{"formula": "Ni8LaSrB2", "sg": "P6/mmm", "xc": "PBEsol", "formation energy [eV atom⁻¹]": -0.34}
{"formula": "Sc10Ge3Sb3", "sg": "Amm2", "xc": "r2SCAN+rVV10", "formation energy [eV atom⁻¹]": -0.95}
{"formula": "SnPtO4", "sg": "I41md", "xc": "HSE06", "formation energy [eV atom⁻¹]": -1.08}
{"formula": "Au2Sr4BaO8", "sg": "I4/mmm", "xc": "r²SCAN", "formation energy [eV atom⁻¹]": -2.19}
{"formula": "Sc2Ba3F12", "sg": "P4/mbm", "xc": "r2SCAN+rVV10", "formation energy [eV atom⁻¹]": -4.33}
{"formula": "CoFe9Mn3", "sg": "P1", "xc": "r²SCAN", "formation energy [eV atom⁻¹]": 0.05}
{"formula": "Sc2Se3", "sg": "Fddd", "xc": "r²SCAN", "formation energy [eV atom⁻¹]": -1.97}
{"formula": "CdPrKTe3", "sg": "Cmcm", "xc": "r2SCAN+rVV10", "formation energy [eV atom⁻¹]": -1.27}
{"formula": "Hg9Ru9Sc17", "sg": "Cm", "xc": "MS2", "formation energy [eV atom⁻¹]": -0.56}
{"formula": "Ti2PbO6", "sg": "C2/m", "xc": "r²SCAN", "formation energy [eV atom⁻¹]": -2.52}
{"formula": "Mo6TlS8", "sg": "R-3", "xc": "r²SCAN", "formation energy [eV atom⁻¹]": -0.78}
{"formula": "Ta3P", "sg": "P42/n", "xc": "r²SCAN", "formation energy [eV atom⁻¹]": -0.67}
{"formula": "ZnPd6La2", "sg": "P-3m1", "xc": "r²SCAN", "formation energy [eV atom⁻¹]": -0.80}
{"formula": "AuZn16Tl15Li16S32", "sg": "P1", "xc": "r²SCAN", "formation energy [eV atom⁻¹]": -0.92}
{"formula": "K5AgO2Se", "sg": "P4/mmm", "xc": "r2SCAN+rVV10", "formation energy [eV atom⁻¹]": -1.17}
{"formula": "Hf6C5", "sg": "C2/m", "case": "spin polarisation off", "xc": "r²SCAN", "formation energy [eV atom⁻¹]": -1.04}
{"formula": "B3 CaS", "measured": "CaS (Fm-3m): formation enthalpy = -480 kJ/mol (298 K)", "xc": "r²SCAN", "formation energy [eV atom⁻¹]": -2.15}
{"formula": "FeDySi", "sg": "P4/nmm", "xc": "r²SCAN", "formation energy [eV atom⁻¹]": -0.56}
{"formula": "Ag3CsSe2", "sg": "C2/m", "xc": "r2SCAN+rVV10", "formation energy [eV atom⁻¹]": -0.53}
{"formula": "Cr3Zn3O8", "sg": "R-3m", "xc": "r2SCAN+rVV10", "formation energy [eV atom⁻¹]": -2.11}
{"formula": "CsAlO2", "sg": "Fd-3m", "xc": "HSE06+D3", "formation energy [eV atom⁻¹]": -2.71}
{"formula": "USnTe4", "sg": "Imm2", "xc": "r2SCAN+rVV10", "formation energy [eV atom⁻¹]": -0.61}
{"formula": "GaIn3P4", "sg": "P-43m", "xc": "r2SCAN+rVV10", "formation energy [eV atom⁻¹]": -0.38}
{"formula": "RhNb2Hf2", "sg": "I4/mmm", "xc": "PBEsol", "formation energy [eV atom⁻¹]": -0.38}